DFT results

* orthorhombic SrKI3 (Cmcm, orthorhombic): r2SCAN meta-GGA cell parameter a 4.744 Å, lattice constant b 15.52 Å, c-axis lattice parameter 12.02 Å, mass per unit volume 3.809 g/cc, avg. NN distance r_NN 3.330 Å, minimum first-shell coordination distance d_min of Sr 3.266 Å
* cubic Mg2Si (Fm-3m, cubic), pressurized to 1.5 GPa: r2SCAN meta-GGA cell parameter a 6.277 Å, mass per unit volume 2.060 g/cc, avg. NN distance r_NN 2.718 Å, minimum first-shell coordination distance d_min of Si 2.718 Å, longest Si bond length in the first coordination shell 2.718 Å, volumetric change -2.391 %; vs lab value: Mg2Si (cubic, Fm-3m) at ambient pressure: density = 1.99 g/cm³ (298 K); Mg2Si (fluorite, Fm-3m) at ambient pressure: a = 6.39 Å (X-ray powder diffraction)
* rhombohedral AlZr2N (R-3m, rhombohedral): r2SCAN meta-GGA cell parameter a 3.234 Å, c-axis lattice parameter 21.74 Å, mass per unit volume 5.652 g/cc, avg. NN distance r_NN 2.449 Å
* rhombohedral Hg5SSe4 (R3m, rhombohedral): r2SCAN meta-GGA cell parameter a 4.336 Å, c-axis lattice parameter 53.13 Å, mass per unit volume 7.781 g/cc, avg. NN distance r_NN 2.643 Å
* cubic Ir3Hf (Pm-3m, cubic): r2SCAN meta-GGA cell parameter a 3.942 Å, mass per unit volume 20.47 g/cc, avg. NN distance r_NN 2.788 Å, Hf–neighbour distance averaged over the 12 closest atoms 2.788 Å; vs lab value: a = 3.935 Å (diffraction)
* rhombohedral ScI3 (R-3, rhombohedral): r2SCAN+D3(BJ) cell parameter a 7.191 Å, c-axis lattice parameter 20.51 Å, mass per unit volume 4.618 g/cc, avg. NN distance r_NN 2.883 Å, minimum first-shell coordination distance d_min of I 2.883 Å, longest I bond length in the first coordination shell 2.883 Å; vs lab value: a = 7.149, c = 20.401 Å (BiI3 type), density = 4.7 g/cm³
* monoclinic HfSn2GeN4 (Cm, monoclinic), +1% uniaxial strain parallel to [010]: r2SCAN meta-GGA cell parameter a 9.413 Å, lattice constant b 5.908 Å, c-axis lattice parameter 5.270 Å, mass per unit volume 7.298 g/cc, avg. NN distance r_NN 1.979 Å, minimum first-shell coordination distance d_min of Ge 1.828 Å
* monoclinic SnAg2Y2 (P2/m, monoclinic): r2SCAN meta-GGA cell parameter a 4.525 Å, lattice constant b 3.586 Å, c-axis lattice parameter 7.637 Å, mass per unit volume 7.188 g/cc, avg. NN distance r_NN 2.905 Å, Ag–neighbour distance averaged over the 9 closest atoms 3.009 Å
* trigonal Mg2SrF6 (P-31m, trigonal): r2SCAN meta-GGA cell parameter a 5.228 Å, c-axis lattice parameter 5.181 Å, mass per unit volume 3.389 g/cc, avg. NN distance r_NN 2.034 Å
* cubic PdCaF6 (Fm-3m, cubic): r2SCAN meta-GGA cell parameter a 8.283 Å, mass per unit volume 3.044 g/cc, avg. NN distance r_NN 1.947 Å, minimum first-shell coordination distance d_min of F 1.906 Å, longest F bond length in the first coordination shell 1.906 Å; vs lab value: PdCaF6 (LiSbF6 type, R-3): density = 3.81 g/cm³ (X-ray)
* orthorhombic PtTa (Cmcm, orthorhombic), (010) in-plane biaxial strain of +3%: r2SCAN meta-GGA cell parameter a 2.886 Å, lattice constant b 10.12 Å, c-axis lattice parameter 4.709 Å, mass per unit volume 18.16 g/cc, avg. NN distance r_NN 2.652 Å, minimum first-shell coordination distance d_min of Ta 2.652 Å
* rhombohedral Be2Cd2S3Se (R3m, rhombohedral), -1% uniaxial strain parallel to [1-100]: r2SCAN meta-GGA cell parameter a 3.794 Å, c-axis lattice parameter 38.77 Å, mass per unit volume 4.278 g/cc, avg. NN distance r_NN 2.283 Å, minimum first-shell coordination distance d_min of Se 2.210 Å, longest Se bond length in the first coordination shell 2.319 Å